DFT results

At the r2SCAN+U level, WO3 (P41212) shows an average volume per atom of 16.9 Å³ per atom. Experiment gives WO3 (P21/c) a volume of 13.24 Å³/atom (diffraction).
At the r2SCAN meta-GGA level, Mo2N3 (P63/mcm, No. 193) shows an average volume per atom of 10.0 Å³ per atom.
At the r2SCAN meta-GGA level, A15 Zr3Au shows an average volume per atom of 20.9 Å³ per atom. Experiment gives it a volume of 20.64 Å³/atom (diffraction).
According to HSE06 hybrid DFT, GaAlO3 (Pna21, No. 33) has an average volume per atom of 9.5 Å³ per atom.
At the r2SCAN meta-GGA level, IrSnGe3 (P3121) shows an average volume per atom of 18.8 Å³ per atom.
According to r2SCAN meta-GGA, ZrRhAs (Pnma, No. 62) has an average volume per atom of 16.5 Å³ per atom.
At the r2SCAN meta-GGA level, Fe3Al2 (Pmmm) shows an average volume per atom of 12.4 Å³ per atom.
According to r2SCAN meta-GGA, Hf2N2Te (C2/c, No. 15) has an average volume per atom of 18.8 Å³ per atom.